First-principles data

DFT (LDA) run on HgAlInS2Se2 [No. 5], neutral Hg vacancy (VHg), 35 atoms/cell finished: net spin moment of the cell = 1.946 μB, largest spin moment on one atom = 0.488 μB
DFT (PBEsol) run on Hf2TiSiO8 [I-4m2] finished: density = 6.848 g/cm³, mean distance to the nearest neighbour = 1.780 Å, lattice constant a = 6.652 Å, lattice constant c = 6.147 Å, mean distance from Si to its 4 nearest neighbours = 1.643 Å, mean distance from Ti to its 4 nearest neighbours = 1.786 Å
DFT (PBEsol) run on face-centered cubic titanium, (1 1 0)-oriented surface, 17.2 Å thick film finished: surface energy = 2.07 J/m² [observed: Ti (phase not stated): mean surface energy = 1.69 J/m² (solid-vapor, at the melting point)]
MACE-MPA-0 (machine-learned potential) run on Sn3SiO8 [No. 71] finished: volume = 11.4 Å³ per atom
HSE06@PBE run on wurtzite lithium fluoride finished: calculated widest gap near the Fermi level = 9.947 eV, calculated gap between filled and empty levels = 9.947 eV [observed: LiF (Fm-3m): band gap = 14.2 eV (single crystal, direct)]
DFT (PBE) run on copper ditelluride [No. 205], Co substitutional on Cu (CoCu), on 1 of 8 sublattice sites finished: lattice constant a = 6.612 Å, mean distance from the doped site to its 6 nearest neighbours = 2.590 Å, change in volume per atom = -1.898 %
DFT (PBE) run on SnGe4SeTe4 [R3m], (11-20) surface, 6.3 Å film finished: calculated smallest direct gap = 0.543 eV
DFT (PBE) run on TiPdSi2 [No. 31], (1 0 0)-oriented surface, 7.8 Å thick film finished: density of states within about 0.2 eV of the Fermi level = 0.545 states/eV per atom
PBE+D3(BJ) run on Ba2AgSb [Fm-3m], (110) surface, 8.9 Å film finished: surface energy = 0.74 J/m²
DFT (PBE) run on millerite (nickel monosulfide), (11-20)-oriented surface, 9.4 Å thick film finished: surface energy = 0.69 J/m²
DFT (PBEsol) run on Zn2TeSe [Pmc21] finished: bulk modulus = 57 GPa
PBE0@PBE run on alpha-cristobalite silicon dioxide finished: calculated widest gap near the Fermi level = 8.133 eV, calculated gap between filled and empty levels = 8.133 eV [observed: SiO2 (amorphous, fused silica): band gap = 8.9 eV]
DFT (PBE) run on lithium zinc phosphide [No. 216], (1 1 0)-oriented surface, 14.2 Å thick film finished: calculated smallest direct gap = 1.340 eV
DFT (LDA) run on Li2ZrMoO6 [No. 148], (11-20)-oriented surface, 5.1 Å thick film finished: surface energy = 0.82 J/m²
DFT (r2SCAN) run on ZrNCl [R-3m] finished: calculated band gap = 2.06 eV [observed: band gap = 3.0 eV]
DFT (r2SCAN) run on scheelite-type silver(I) perrhenate finished: volume = 13.9 Å³ per atom [observed: volume = 14.18 Å³/atom (297 K, diffraction)]
DFT (PBEsol) run on PtSeTe [No. 156], neutral Pt vacancy (VPt), vs. pure elements, 27 atoms/cell finished: defect formation energy = 2.04 eV
DFT (PBEsol) run on W3MoSe6Te2 [P3m1] finished: calculated widest gap near the Fermi level = 0.406 eV, calculated gap between filled and empty levels = 0.406 eV
DFT (PBEsol) run on MgCN2 [R-3m], neutral O interstitial, 32-atom cell finished: calculated widest gap near the Fermi level = 2.871 eV, calculated gap between filled and empty levels = 2.871 eV
DFT (PBEsol) run on SnSiGe2 [No. 160], (11-20)-oriented surface, 4.1 Å layer with hydrogen surface passivation finished: surface energy relative to the bulk and H2 molecules = 0.252 J/m²
Stillinger-Weber (force field) run on ZnHg8S3Te6 [P31m] finished: bulk modulus = 51 GPa
DFT (PBE) run on Ru2PtNi [No. 12] finished: volume = 13.6 Å³ per atom
DFT (PBEsol) run on InSn [No. 12], (0 1 0)-oriented surface, 6.8 Å thick film finished: density of states within about 0.2 eV of the Fermi level = 0.487 states/eV per atom
DFT (PBEsol) run on Na5Li3O4 [P-43m] finished: volume = 12.1 Å³ per atom